Calculated properties

r2SCAN meta-GGA predicts that PrTl2 (space group Cmmm, no. 65) has a cell volume per atom of 28.9 Å³/atom.

r2SCAN+rVV10 predicts that Cd(SH)I (space group P63mc) has a cell volume per atom of 24.1 Å³/atom.

r2SCAN+rVV10 predicts that Sc2(SeO3)2(SeO4) (space group P21/c, no. 14) has a cell volume per atom of 14.4 Å³/atom. When it is measured, the volume is 14.50 Å³/atom (298 K, diffraction).

r2SCAN meta-GGA gives DyNi4P2 (space group P42/mnm) a cell volume per atom of 12.7 Å³/atom.

r2SCAN+rVV10 gives SmAlO3 (space group Pnma) a cell volume per atom of 10.4 Å³/atom. As measured, SmAlO3 (Pnma) has a volume of 10.46 Å³/atom (diffraction).

r2SCAN meta-GGA predicts that VCo2Ni (space group R-3m, no. 166) has a cell volume per atom of 10.9 Å³/atom.

r2SCAN+rVV10 gives Cs2Se5 (space group P212121, no. 19) a cell volume per atom of 34.7 Å³/atom.

HSE06 hybrid DFT predicts that Ti(CO3)2 (space group Pa-3, no. 205) has a cell volume per atom of 11.9 Å³/atom.

HSE06 hybrid DFT gives In4AsP3 (space group Amm2) a cell volume per atom of 26.4 Å³/atom.

HSE06+D3 gives Sn2TeI2 (space group R-3m, no. 166) a cell volume per atom of 35.5 Å³/atom.

r2SCAN+rVV10 gives CsSm2CuS4 (space group Cmcm, no. 63) a cell volume per atom of 24.9 Å³/atom.

r2SCAN meta-GGA gives YTi4N6 (space group Cmcm, no. 63) a cell volume per atom of 10.5 Å³/atom.

r2SCAN+U predicts that rhombohedral LaFeO3 (space group R-3c) has a cell volume per atom of 12.2 Å³/atom. As measured, LaFeO3 (Pnma) has a volume of 12.10 Å³/atom (50 K, diffraction).

r2SCAN meta-GGA predicts that B1 TiO has a cell volume per atom of 9.9 Å³/atom. When it is measured, the volume is 9.11 Å³/atom (diffraction).

HSE06+D3 gives BiSb (space group R3m, no. 160) a cell volume per atom of 31.0 Å³/atom.

r2SCAN+rVV10 predicts that CsZnScTe3 (space group Cmcm, no. 63) has a cell volume per atom of 33.4 Å³/atom.

r2SCAN meta-GGA predicts that MgCu2 (space group P63/mmc, no. 194) has a cell volume per atom of 14.0 Å³/atom. In the lab, MgCu2 (Fd-3m) shows a volume of 14.42 Å³/atom (diffraction).

r2SCAN+rVV10 predicts that Au12HgSn6 (space group R-3, no. 148) has a cell volume per atom of 21.7 Å³/atom.

r2SCAN+rVV10 gives BiO2 (space group C2/c, no. 15) a cell volume per atom of 14.0 Å³/atom. As measured, BiO2 (C2/c) has a volume of 13.98 Å³/atom (diffraction).

r2SCAN+U predicts that rutile MnF2 has a cell volume per atom of 13.2 Å³/atom. Experimentally, it has a volume of 13.10 Å³/atom (diffraction).

HSE06 hybrid DFT predicts that ordered AlAs0.5P0.5 (space group P-4m2, no. 115) has a cell volume per atom of 21.7 Å³/atom.

r2SCAN meta-GGA predicts that Ti2TcNi (space group Fm-3m) has a cell volume per atom of 14.1 Å³/atom.

r2SCAN meta-GGA predicts that ThRu3C (space group Pm-3m, no. 221) has a cell volume per atom of 14.9 Å³/atom.

DFT (PBEsol) gives Ag3Au2Sn (space group Fddd, no. 70) a cell volume per atom of 17.7 Å³/atom.

r2SCAN meta-GGA predicts that bcc Cr has a cell volume per atom of 13.0 Å³/atom. In experiments on it, the volume is 11.99 Å³/atom (diffraction).

DFT (PBEsol) predicts that Sc2ZrCo (space group Pnma, no. 62) has a cell volume per atom of 19.4 Å³/atom.

r2SCAN meta-GGA gives Ca6Al7O16F (space group I-42d) a cell volume per atom of 14.2 Å³/atom.

r2SCAN+U gives V3O7 (space group C2/c, no. 15) a cell volume per atom of 12.2 Å³/atom.

HSE06 hybrid DFT predicts that PbZn2O4 (space group Imma) has a cell volume per atom of 12.3 Å³/atom.

r2SCAN meta-GGA gives Sc3Ni4Ge2Si2 (space group Immm) a cell volume per atom of 14.4 Å³/atom.

r2SCAN+rVV10 gives KTlS3 (space group Cmc21, no. 36) a cell volume per atom of 26.3 Å³/atom.

r2SCAN meta-GGA predicts that ordered Hf0.2Zr0.8C (space group R-3m, no. 166) has a cell volume per atom of 13.0 Å³/atom.